Formula, Symmetry, Case, Method, Result, measured
Tb₂TiN₂S₂, Cmce, -, r2SCAN, mean surface energy of the equilibrium shape 0.59 J/m²; share of the equilibrium shape on its main form of face 60 %; flatness of the equilibrium shape 2.99; elongation of the equilibrium shape 1; sphericity of the equilibrium shape 0.71; formation energy of a 5 nm particle -1.996 eV per atom, -
"Si(111) with 1/3 ML each of H, OH and SH under −2% strain", -, -, PBEsol, grafting energy -0.348 eV per site, -
(0 0 1)-oriented TcMn₃Sb₂ surface, P4̄m2, -, RPBE, adsorption energy of C by RPBE 3.40 eV; adsorption energy of CO by RPBE -0.74 eV; adsorption energy of C less that of CO by RPBE 4.14 eV, -
ScRu₃Pd₃P₄, P6̄, -, r2SCAN, volume 14 Å³ per atom, -
Au3P2, R-3m, (01-12) surface, r2SCAN, surface energy 0.9 J/m², -
Th3In5Po2, I4/mmm, -, r2SCAN, energy above competing phases -4 meV/atom; states at Fermi level 0.37 per eV per atom, -
Cs₂Sn₂O₃, Pmn2₁, -, r2SCAN+rVV10, density 4.94 g/cm³; energy above competing phases 15 meV/atom; cohesive energy 4.05 eV/atom, "Cs2Sn2O3 (orthorhombic, Pnma): density 4.84 g/cm³"
strontium metasilicate, Pm3̄m, -, r2SCAN, volume 10 Å³ per atom, "SrSiO3 (C2/c): volume 14.87 Å³/atom (293 K, diffraction)"
BiO(NO3), Pcca, -, HSE06, computed band gap 4.1 eV, -
CaRuP, P4/nmm, -, r2SCAN+rVV10, density 5.23 g/cm³; energy above competing phases 63 meV/atom; cohesive energy 5.07 eV/atom; states at Fermi level 0.66 per eV per atom, -
Lu₅Ir₃, P6₃/mcm, -, r2SCAN, volume 22 Å³ per atom, -
SrPd₃S₄, Pm3̄n, -, r2SCAN+rVV10, formation energy -0.9 eV per atom, -
L1_2-type compound Al₃Sc at a richness in scandium of 0.8, -, -, PBE, mean work function 4.02 eV; mean surface stress 1.30 N/m, -
CeRh₂Ir, P4/mmm, -, PBE, net magnetic moment 0.0 μB per atom, -
K₂Pd₆Sb, C2/m, Hᵢ, r2SCAN, binding energy of one added H atom 0.69 eV; volume that one added H atom takes up 4.7 Å³; change of the cell's net moment with one H atom added 0.00 μB, -
(0 1 0)-oriented Ca₂AuN surface, Cmcm, -, PBE, work function 4.1 eV, -